Simulation summary

crystal  space group  case  functional  remark  calculated minimum direct band gap [eV]  experimental value
Sr6Li2SbAsO12  R-3  -1.6% (11-20) biaxial strain  DFT-PBEsol  -  3.611  -
ZrGeTe4  Cmc21  sheared by +1.5% between the [100] and [001] axes  HSE06@PBE  -  0.785  -
Cd4SSeTe2  P3m1  -  DFT-r2SCAN  -  0.584  -
Bi2Se2Te  -  2D slab  HSEsol  doubtful  1.820  -
Al2ZrO5  Cmcm  +3% biaxial strain in the (001) plane  HSE03  -  6.174  -
CdZnSeTe  R3m  +1.6% biaxial strain in the (0001) plane  mBJ  -  1.838  -
lanthanum aluminate  I4/mcm  -  PBE0@PBE  -  6.051  LaAlO3 (perovskite, R-3c): band gap = 5.6 eV
W3MoS8  Imm2  -3% biaxial strain in the (010) plane, other dimensions held  GFN1-xTB (tight binding)  -  1.676  Mo0.25W0.75S2 (alloy, P63/mmc): optical gap = 1.9 eV (1 layer, reflectance contrast at room temperature)
zirconium tetrachloride  P2/c  sheared by +1.2% between the [001] and [010] axes  PBE+D3(BJ)  -  3.579  -
baddeleyite-type TiO2  P21/c  -  DFT (LDA)  -  2.207  TiO2 (anatase, I41/amd): smallest direct gap = 3.5 eV
Si2GeN4  P21/m  +2% [010] uniaxial strain  PBE+D3(BJ)  -  3.749  -
ordered Sn0.25Ge0.75Se  Pm  -  GW (G0W0@PBEsol)  -  1.109  -
ordered Hf0.75Zr0.25O2  P-42m  -1% [001] uniaxial strain  HSE06@PBE  -  6.458  -
oldhamite (calcium sulfide)  -  (111) plane strained biaxially by +2.4%, remaining dimensions unchanged  GW (G0W0@PBE)  -  5.072  unstrained CaS (Fm-3m): smallest direct gap = 5.3 eV
YSiGeNbS8  I-4m2  -2% biaxial strain in the (001) plane  HSE06@PBE  -  1.953  -
PbFCl-type zirconium oxysulfide  -  -  HSE06@PBE  -  1.770  -